Calculated properties

FeZrSb (P6<sub>3</sub>mc, #186); SCAN+rVV10 (remark: doubtful); V/N: 18.3 Å³/atom
C7H7BrN2S (P-1); PET-OMat-S+D3(BJ) (machine-learned potential); V/N: 11.5 Å³/atom; vs expt.: volume 11.90 Å³/atom (100 K, diffraction)
Ca2CrO3Br (P4/nmm); r2SCAN+D3(BJ) (remark: not the ground state); V/N: 15.1 Å³/atom
Au<sub>2</sub>CoSc<sub>3</sub> (P4/mmm, #123); PBEsol; V/N: 17.5 Å³/atom
UFeS3 (Cmcm), +2.4% uniaxial strain along [001]; SevenNet-l3i5 (machine-learned potential); V/N: 16.7 Å³/atom
HgAuHf<sub>4</sub>C<sub>2</sub> (P-6m2, #187); PET-OMAD-S (machine-learned potential); V/N: 16.4 Å³/atom
Bi<sub>2</sub>Li<sub>4</sub>Ba (R-3m, #166); HSE06; V/N: 25.9 Å³/atom
CuZn<sub>7</sub>O<sub>8</sub> (P4/mmm, #123); r2SCAN+rVV10; V/N: 9.6 Å³/atom